Task: estimate the optB88-vdW result for Al3InN3As [Pm].
Answer: density of states within about 0.2 eV of the Fermi level 0.065 states/eV per atom

Task: estimate the DFT-HSE06 result for AgSnGaF6 [P3] (-3% biaxial strain in the (0001) plane).
Answer: calculated band gap 4.95 eV

Q: What does DSH give for scrutinyite-type SnO2 (+3.6% shear strain between [010] and [100])?
A: The calculated smallest direct gap is 4.312 eV.
When SnO2 (Pbcn) is measured, the band gap is 3.74 eV (film, optical transmission).

Task: estimate the DFT-PBEsol result for AlGa2As2P [Cm].
Answer: electron effective mass 0.15 m_e

Task: estimate the r2SCAN+D3(BJ) result for MgCdZn2Se4 [P3m1].
Answer: hole mass (harmonic mean over directions) 0.427 m_e

Q: What does DFT (LDA) give for Ti3C2 [P-3m1]?
A: The density of states within about 0.2 eV of the Fermi level is 0.587 states/eV per atom.

Task: estimate the HSE12s result for Ag2La4O [I4/mmm] (on the lattice of La4Cu2O).
Answer: density of states within about 0.2 eV of the Fermi level 0.569 states/eV per atom

Q: What does DFT-PBEsol give for ordered In0.75Ga0.25Sb0.25As0.75 [R3m] (remark: without LO-TO splitting)?
A: The highest zone-center phonon is 245 cm-1.

Task: estimate the DFT-PBEsol result for AcCuF6 [C2/m] (remark: doubtful).
Answer: electron effective mass 2.17 m_e

Task: estimate the r2SCAN0 result for hexagonal ZnLiSb.
Answer: calculated smallest direct gap 1.892 eV

Q: What does r2SCAN+D3(BJ)-ATM give for YAuO2 [R-3m]?
A: The formation energy is -2.47 eV/atom.

Q: What does DFT-r2SCAN give for ordered FrMnBr0.5Cl2.5 [Amm2] (remark: not the ground state; without LO-TO splitting)?
A: The highest zone-center phonon is 269 cm-1.

Task: estimate the DFT-r2SCAN result for K2ZnO2 [I4/mmm].
Answer: electron effective mass 0.64 m_e

Q: What does DFT-PBEsol give for ordered GaTa0.5Nb0.5O4 [P2]?
A: The formation energy is -2.45 eV/atom.

Q: What does LC-ωPBE give for NbLaBa2O6 [C2/m] (-1% uniaxial strain along [100])?
A: The calculated smallest direct gap is 10.19 eV, the energy relative to the unstrained cell is 0.853 meV/atom and the uniaxial stress, positive in tension is -1.708 GPa.

Task: estimate the DFT-r2SCAN result for TiMn2 [I4/mmm].
Answer: lowest optical phonon at the zone centre (negative if imaginary) 206.4 cm⁻¹